| Formula | Symmetry | Case | lab value | Method | Remark | Result |
|---|---|---|---|---|---|---|
| PbS<sub>3</sub> | P2<sub>1</sub>/m | - | - | r²SCAN | - | K<sub>0</sub> 13 GPa |
| Ni<sub>15</sub>Ti<sub>4</sub>O<sub>24</sub> | P-3m1 | - | - | r²SCAN | - | enthalpy of formation -1.78 eV/atom |
| SrCu<sub>2</sub>Al<sub>3</sub> | P6/mmm | (0001) face | - | r²SCAN | on the SrCu2 side of (0001), O next to Sr, H to Cu and Sr | r2SCAN H<sub>2</sub>O* dissociation barrier 0.52 eV; r2SCAN transition-state energy for H<sub>2</sub>O dissociation -0.183 eV |
| ZrRh3B | Pm-3m | (100) surface | - | RPA, on RPBE's structures | - | CO adsorption energy E<sub>ads</sub> calculated within the random-phase approximation (RPA) -1.73 eV |
| Li<sub>2</sub>CaSiO<sub>4</sub> | I-42m | - | volume 10.33 Å³/atom (diffraction) | r²SCAN | - | cell volume per atom 10.2 Å3/atom |
| Pr<sub>3</sub>Cu<sub>2</sub>Al<sub>3</sub> | Cmcm | - | - | r²SCAN | - | cell volume per atom 22.5 Å3/atom |
| Li<sub>3</sub>Pb | Fm-3m | - | - | r²SCAN | - | net magnetization 0.00 μ_B/atom |
| Y<sub>18</sub>AgCu<sub>5</sub>Si<sub>6</sub>S<sub>42</sub> | R3 | - | - | r2SCANh | - | enthalpy of formation -1.80 eV/atom |
| Ba2OTe | P4/nmm | - | optical gap 3.0 eV (approximate value) | DD-r2SCANH with spin-orbit coupling | - | calculated energy band gap 3.07 eV |
| YSc<sub>3</sub>O<sub>6</sub> | Ia-3 | - | - | HSE | - | calculated minimum direct energy gap 5.47 eV |
| Fe$_{4}$La$_{3}$O$_{12}$Sm | Pm, No. 6 | - | - | r2SCAN+U | without LO-TO splitting | top zone-centre optical mode 663 cm⁻¹ |
| Ba<sub>17</sub>Cr<sub>12</sub>SnS<sub>36</sub> | P1 | (110) face | - | r²SCAN | - | surface formation energy 0.56 J/m^2 |
| Ag$_{7}$Al$_{5}$Dy | Imm2, No. 44 | - | - | r²SCAN | - | cell volume per atom 17.4 Å3/atom |
| TlAg<sub>3</sub>Cu<sub>4</sub>Al<sub>8</sub>Te<sub>16</sub> | I-4 | - | - | HSEsol | - | cell volume per atom 29.1 Å3/atom |
| HgInAlO<sub>4</sub> | Imma | - | - | r²SCAN | - | K<sub>0</sub> 154 GPa |
| ScRhO<sub>3</sub> | P2<sub>1</sub>/c | - | - | HSE | - | calculated minimum direct energy gap 2.97 eV; calculated E<sub>g</sub>^SOC 2.96 eV |
| ecandrewsite (ZnTiO<sub>3</sub>) | - | (10-14) face, against: GaAs | - | band alignment (HSE06, as a correction to r2SCAN) | - | E<sub>CBM</sub> − E<sub>CBM</sub>(GaAs) at the HSE06 level 0.37 eV; HSE06 valence band offset (hole barrier) from GaAs 3.06 eV; HSE06 min(CBO, VBO) vs. GaAs 0.37 eV |
| Y<sub>2</sub>Fe<sub>3</sub>Al | R-3m | (11-23) face | - | r²SCAN | - | surface formation energy 1.46 J/m^2 |
| Zr4Os2N | Fd-3m | - | - | r²SCAN | - | calculated density 10.61 g/cm³; energy relative to competing phases 34 meV/atom; E<sub>coh</sub> 7.14 eV/atom; density of states at the Fermi energy 0.34 per eV per atom |
| Mg<sub>3</sub>In<sub>2</sub>S<sub>6</sub> | R3 | - | - | r²SCAN | - | calculated density 3.01 g/cm³; energy relative to competing phases 55 meV/atom; E<sub>coh</sub> 3.73 eV/atom |
| double perovskite Ca<sub>2</sub>ScTaO<sub>6</sub> | - | - | - | a hybrid's calculation of manganese's light (HSE06 ΔSCF on r2SCAN+U's structure, scaled to measurement) | - | E<sub>em</sub>(Mn²⁺) 1.985 eV |
| BeO | Fm-3m | - | BeO (P63mc): band gap 10.6 eV, density 3.01 g/cm³ (theoretical density) | HSE | - | calculated minimum direct energy gap 10.83 eV; calculated density 3.54 g/cm³; energy relative to competing phases 495 meV/atom |
| WO<sub>2</sub>F<sub>2</sub> | Pmc2<sub>1</sub> | - | - | HSE | - | calculated minimum direct energy gap 4.82 eV |
| Ti<sub>7</sub>MoO<sub>8</sub>(SO<sub>4</sub>)<sub>8</sub> | P1 | - | - | r²SCAN | - | net magnetization 0.00 μ_B/atom |